Simulation summary

Co1 Rh2 Y2 (Immm), P = 15 GPa by AM05 => computed energy gap 0.0 eV
ZrTiSi3 (Cmmm) by DFT-HSE06 => computed energy gap 0.0 eV
Au1 Pt5 (C2/m), P = 16 GPa by DFT-r2SCAN => computed energy gap 0.0 eV
ordered Sb₂Se₀.₅Te₂.₅ (Imm2) by DFT-PBEsol => computed energy gap 0.0 eV
Cs2 Mg1 Se4 Sn1 (I4̄2m), fixed Cs₂MgSnTe₄ cell by DFT-HSE06 => computed energy gap 2.6 eV
ordered In₀.₁₂₅Al₀.₈₇₅P₀.₂₅As₀.₇₅ (Pm) by LAK => computed energy gap 2.1 eV
Ga2 In4 S1 Se5 (P3m1) by MS-B86bl => computed energy gap 0.8 eV
Cs1 F1 Ge1 O3 Pb1 (P6̄m2) by GW (G₀W₀@HSE06) => computed energy gap 5.1 eV
B2 Ba1 Be2 F2 O6 Zn1 (P3̄), P = 8 GPa by DFT-r2SCAN => computed energy gap 6.5 eV
La4Te3 (R-3m) by LAK => computed energy gap 0.0 eV
Hf1 K2 Se4 Sn1 (Cmmm), P2/m site ordering, fraction of unlike pairs = 62% by DFT-PBEsol => computed energy gap 0.5 eV
Ir2 Nb3 Zr3 (Pmm2), shear strain of +2.25% between the [100] and [001] directions by DFT-HSE06 => computed energy gap 0.0 eV
Ag1 Cu2 Sc2 (I4/mmm) by SOGGA => computed energy gap 0.0 eV
ordered In₀.₂Ga₀.₂Al₀.₆Sb (Cm), (001) plane strained biaxially by +0.8% by r2SCANh => computed energy gap 1.4 eV
H3 Np1 (P3̄m1), +3.6% (0001) biaxial strain, out-of-plane dimension fixed by GAM => computed energy gap 0.0 eV
Ti (Fm-3m) by DFT-HSE06 => computed energy gap 0.0 eV [experimental value: Ti (P63/mmc): band gap = 0 eV (a metal, no gap)]
ilmenite CdSnO3 (R-3), -2% uniaxial strain along [11-20] by DFT-r2SCAN => computed energy gap 1.8 eV [experimental value: unstrained CdSnO3 (ilmenite, R-3): band gap = 3.07 eV]
ScGe2 (Cmcm), +3.38% shear strain between [100] and [001] by rSCAN => computed energy gap 0.0 eV [experimental value: unstrained ScGe2 (Cmcm): band gap = 0 eV (a metal, no gap)]
Ni6 Se1 (R3̄m) by PBEsol+DMFT => computed energy gap 0.0 eV
Br3 Ge1 (R3̄) by r2SCANh => computed energy gap 3.8 eV
Hf3 Rh1 (Cmcm) by DFT-HSE06 => computed energy gap 0.0 eV
NpCuNO (P4/nmm) by DFT-PBEsol => computed energy gap 0.0 eV
C4 N1 Na4 P3 (Fmm2), Fmm2 ordering by DFT-HSE06 => computed energy gap 3.9 eV
downeyite (SeO₂), P = 1.5 GPa by rev-vdW-DF2 => computed energy gap 3.3 eV
ordered Ta₀.₅Nb₀.₅Sn₂ (I422), (110) plane strained biaxially by +1.5% by HSE12s => computed energy gap 0.0 eV
Ca1 Cl8 Mg1 Sr2 (Cmmm), (100) plane strained biaxially by +1% by MN12-SX => computed energy gap 5.8 eV
Au1 Cs2 Cu1 Te2 (C2/m), fixed Rb₂AuCuTe₂ cell by B3LYP => computed energy gap 2.7 eV
ordered InAs₀.₄Sb₀.₆ (R3̄m) by DFT-r2SCAN => computed energy gap 0.0 eV [experimental value: InAs0.4Sb0.6 (alloy, F-43m): optical gap = 0.1 eV (298 K, approximate composition of gap minimum; may be raised by Moss-Burstein shift, optical absorption)]
Cu1 Mn1 Pb4 Sc2 (Amm2) by DFT-r2SCAN => computed energy gap 0.0 eV
Co1 Ni1 Pt10 (P2/m) by DFT-HSE06 (remark: not the ground state) => computed energy gap 0.0 eV
MnIn2S2Se2 (C2), spins 120° spiral by DFT (LDA) => computed energy gap 0.6 eV
Li2AgAsSeS3 (Cm) by DFT-r2SCAN => computed energy gap 1.6 eV